Calculated properties

r²SCAN gives Co4Ni3 (R-3m) a maximum atomic magnetic moment μ_max of 1.96 μB, a magnetisation μ0M of 1.46 T, an absolute spin polarisation at the Fermi level of 69 % and an energy advantage of parallel spin alignment over the best alternative arrangement of 46 meV per magnetic atom.

r²SCAN gives FeAl7Si8O28 (P1) (remark: the magnetic order is undecided) a maximum atomic magnetic moment μ_max of 3.76 μB, a magnetisation μ0M of 0.12 T and an energy advantage of parallel spin alignment over the best alternative arrangement of 0.0 meV per magnetic atom.

r2SCAN+U+rVV10 gives Mn7As10O18Cl8 (No. 2) (remark: the magnetic order is undecided) a maximum atomic magnetic moment μ_max of 4.28 μB, a magnetisation μ0M of 0.08 T and an energy advantage of parallel spin alignment over the best alternative arrangement of -3 meV per magnetic atom.

r²SCAN gives BaNdMn2O5 (No. 123) (remark: 4f moments left out) a maximum atomic magnetic moment μ_max of 3.54 μB, a magnetisation μ0M of 0.00 T, an absolute spin polarisation at the Fermi level of 0.00 % and an energy advantage of parallel spin alignment over the best alternative arrangement of -139 meV per magnetic atom.

r2SCAN+D4 gives Ag4Ta7(PF6)F42 (No. 1) (remark: the magnetic order is undecided) a maximum atomic magnetic moment μ_max of 0.62 μB and a magnetisation μ0M of 0.05 T.

r²SCAN predicts that Fe17Ni12 (No. 217) has a maximum atomic magnetic moment μ_max of 3.15 μB, a magnetisation μ0M of 2.02 T, an absolute spin polarisation at the Fermi level of 63 % and an energy advantage of parallel spin alignment over the best alternative arrangement of 32 meV per magnetic atom.

r2SCAN+rVV10 gives Y7Cu2Te2 (No. 44) (remark: the magnetic order is undecided) a maximum atomic magnetic moment μ_max of 0.16 μB, a magnetisation μ0M of 0.00 T, an absolute spin polarisation at the Fermi level of 0.00 % and an energy advantage of parallel spin alignment over the best alternative arrangement of -1 meV per magnetic atom.

r2SCAN+U predicts that Ca4ZnFe3Si8O24 (P2) (remark: the magnetic order is undecided) has a maximum atomic magnetic moment μ_max of 3.49 μB, a magnetisation μ0M of 0.10 T and an energy advantage of parallel spin alignment over the best alternative arrangement of -1 meV per magnetic atom.

r²SCAN gives CaScBi (No. 139) (remark: the magnetic order is undecided) a maximum atomic magnetic moment μ_max of 0.54 μB, a magnetisation μ0M of 0.10 T, an absolute spin polarisation at the Fermi level of 55 % and an energy advantage of parallel spin alignment over the best alternative arrangement of 1 meV per magnetic atom.

r²SCAN gives Y11TaF36 (No. 5) (remark: the magnetic order is undecided) a maximum atomic magnetic moment μ_max of 0.95 μB, a magnetisation μ0M of 0.04 T and an energy advantage of parallel spin alignment over the best alternative arrangement of 0.0 meV per magnetic atom.

r²SCAN gives Sr2CuO3 (No. 71) a maximum atomic magnetic moment μ_max of 0.46 μB, a magnetisation μ0M of 0.00 T and an energy advantage of parallel spin alignment over the best alternative arrangement of -75 meV per magnetic atom. When it is measured, the ordered moment is 0.06 μB (for Cu, by neutron diffraction, on a single crystal).

r²SCAN gives YFe5Al7 (No. 44) a maximum atomic magnetic moment μ_max of 2.69 μB, a magnetisation μ0M of 0.65 T, an absolute spin polarisation at the Fermi level of 23 % and an energy advantage of parallel spin alignment over the best alternative arrangement of 15 meV per magnetic atom. In the lab, YFe5Al7 (I4/mmm) shows a saturation moment per atom of 0.446 μB (iron magnetization per formula unit).

r2SCAN+rVV10 gives CrTiBr6 (P-31c) a maximum atomic magnetic moment μ_max of 2.87 μB, a magnetisation μ0M of 0.00 T and an energy advantage of parallel spin alignment over the best alternative arrangement of -6 meV per magnetic atom.

r2SCAN+rVV10 gives Cs2Mn3S4 (No. 72) a maximum atomic magnetic moment μ_max of 4.10 μB, a magnetisation μ0M of 0.00 T and an energy advantage of parallel spin alignment over the best alternative arrangement of -294 meV per magnetic atom.

r2SCAN+rVV10 predicts that Pr5Ge2Te2 (Cmce) (remark: 4f moments left out) has a maximum atomic magnetic moment μ_max of 0.27 μB, a magnetisation μ0M of 0.00 T, an absolute spin polarisation at the Fermi level of 0.00 % and an energy advantage of parallel spin alignment over the best alternative arrangement of -10 meV per magnetic atom.

r2SCAN+rVV10 predicts that PrCrThN3 (No. 44) (remark: 4f moments left out) has a maximum atomic magnetic moment μ_max of 2.04 μB, a magnetisation μ0M of 0.00 T, an absolute spin polarisation at the Fermi level of 0.00 % and an energy advantage of parallel spin alignment over the best alternative arrangement of -117 meV per magnetic atom.

r²SCAN predicts that PbCuO2 (Imma) has a maximum atomic magnetic moment μ_max of 0.54 μB, a magnetisation μ0M of 0.00 T and an energy advantage of parallel spin alignment over the best alternative arrangement of -80 meV per magnetic atom.

r²SCAN gives NdCo9Si4 (No. 140) (remark: 4f moments left out) a maximum atomic magnetic moment μ_max of 1.65 μB, a magnetisation μ0M of 0.69 T, an absolute spin polarisation at the Fermi level of 47 % and an energy advantage of parallel spin alignment over the best alternative arrangement of 20 meV per magnetic atom. When it is measured, the saturation moment per atom is 0.251 μB (2 K, magnetisation at 6 T).

r2SCANh gives La7InAl7VO24 (P1) (remark: the magnetic order is undecided) a maximum atomic magnetic moment μ_max of 1.56 μB, a magnetisation μ0M of 0.05 T and an energy advantage of parallel spin alignment over the best alternative arrangement of 0.0 meV per magnetic atom.

r²SCAN predicts that Mn2CoPb3 (No. 65) has a maximum atomic magnetic moment μ_max of 3.91 μB, a magnetisation μ0M of 0.82 T, an absolute spin polarisation at the Fermi level of 7 % and an energy advantage of parallel spin alignment over the best alternative arrangement of 43 meV per magnetic atom.

r²SCAN predicts that FeAg24Sn7 (No. 44) has a maximum atomic magnetic moment μ_max of 3.25 μB, a magnetisation μ0M of 0.07 T, an absolute spin polarisation at the Fermi level of 7 % and an energy advantage of parallel spin alignment over the best alternative arrangement of 8 meV per magnetic atom.

r²SCAN gives Sc6Ga2O (No. 225) a maximum atomic magnetic moment μ_max of 0.28 μB, a magnetisation μ0M of 0.26 T, an absolute spin polarisation at the Fermi level of 71 % and an energy advantage of parallel spin alignment over the best alternative arrangement of 5 meV per magnetic atom.

r2SCAN+rVV10 gives Ag8RuSb7S8 (No. 1) (remark: the magnetic order is undecided) a maximum atomic magnetic moment μ_max of 0.59 μB, a magnetisation μ0M of 0.02 T and an energy advantage of parallel spin alignment over the best alternative arrangement of 0.0 meV per magnetic atom.

r²SCAN predicts that Ni2Pt (No. 141) has a maximum atomic magnetic moment μ_max of 0.96 μB, a magnetisation μ0M of 0.66 T, an absolute spin polarisation at the Fermi level of 80 % and an energy advantage of parallel spin alignment over the best alternative arrangement of 40 meV per magnetic atom.